First-principles data

r2SCAN gives ZrScGe [I4/mmm, #139] a volume of 20.6 Å³ per atom. r2SCAN gives Ru3ErC [Pm-3m, #221] a volume of 13.9 Å³ per atom. r2SCAN predicts that MnSrAsF [P4/nmm, #129] has a volume of 19.4 Å³ per atom. r2SCAN predicts that TiTcCo [Ima2] has a volume of 13.4 Å³ per atom. r2SCAN gives AlAcO3 [Pm-3m, #221] a volume of 11.5 Å³ per atom. r2SCAN+rVV10 predicts that Tl4OCl2 [I-42m, #121] has a volume of 29.7 Å³ per atom. HSE06 predicts that LuTiNbO6 [Cm] has a volume of 12.6 Å³ per atom. r2SCAN gives BaRhIn2 [Cmcm] a volume of 26.2 Å³ per atom. r2SCAN+rVV10 gives SnThTe [P4/nmm, #129] a volume of 29.5 Å³ per atom. HSE06 gives Ba2TiSnO6 [Fm-3m] a volume of 13.3 Å³ per atom. r2SCAN+rVV10 predicts that BeNaPO4 [R3c, #161] has a volume of 14.4 Å³ per atom. Measurements on BeNaPO4 (P21/c) find a volume of 10.65 Å³/atom (diffraction). r2SCAN gives Mo2WTe2O15 [Cc, #9] (without spin polarization) a volume of 12.3 Å³ per atom. r2SCAN predicts that BePt2Li [P-6m2, #187] has a volume of 13.0 Å³ per atom. r2SCAN gives TiNiSi-type AlPdY a volume of 19.8 Å³ per atom. r2SCAN predicts that LiReIr4Zn2 [P-6m2] has a volume of 13.9 Å³ per atom. r2SCAN gives titanite-type TaAlCaO5 a volume of 12.6 Å³ per atom. In the lab, TaAlCaO5 (P21/c) shows a volume of 12.47 Å³/atom (170 K, diffraction). r2SCAN gives Be3Pd2Os2 [I4/mmm, #139] a volume of 11.5 Å³ per atom. HSE06 gives β-VO(PO4) [Pnma] a volume of 12.6 Å³ per atom. In experiments on it, the volume is 11.87 Å³/atom (diffraction). r2SCAN gives HBO2 [P21, #4] a volume of 6.9 Å³ per atom. Experiment gives HBO2 (P21/c) a volume of 8.79 Å³/atom (183 K, diffraction). r2SCAN gives AgPtPd2 [Cmmm, #65] a volume of 15.4 Å³ per atom. r2SCAN gives Au3HgBi2 [R-3m] a volume of 22.3 Å³ per atom. r2SCAN predicts that Pd2Sr [P63/mmc, #194] has a volume of 20.3 Å³ per atom. Experimentally, Pd2Sr (Fd-3m) has a volume of 19.97 Å³/atom (diffraction). r2SCAN predicts that PtThSb [F-43m, #216] has a volume of 26.4 Å³ per atom. r2SCAN gives ZnHfGeSi [P4/nmm, #129] a volume of 16.3 Å³ per atom. r2SCAN predicts that Mn3As2 [Pn-3m] has a volume of 20.3 Å³ per atom. r2SCAN+rVV10 predicts that Pb2Si2PoO8 [C2/m, #12] has a volume of 13.3 Å³ per atom. PBEsol gives SrPt2Ga [R-3m] a volume of 21.6 Å³ per atom. r2SCAN predicts that iodosodalite (Al3Na4Si3O12I) has a volume of 15.9 Å³ per atom. Measurements on Al3Na4Si3O12I (P-43n) find a volume of 16.02 Å³/atom (293 K, diffraction). r2SCAN gives Na3YB2O6 [Pnma, #62] a volume of 12.1 Å³ per atom. Experimentally, Na3YB2O6 (P21/c) has a volume of 12.17 Å³/atom (diffraction). r2SCAN gives rhombohedral Ni3Se2 a volume of 14.9 Å³ per atom. When it is measured, the volume is 15.22 Å³/atom (diffraction). r2SCAN gives BiSbO3 [P21/c] a volume of 17.6 Å³ per atom. r2SCAN+rVV10 predicts that PtPdLi2 [Pnma, #62] has a volume of 13.5 Å³ per atom.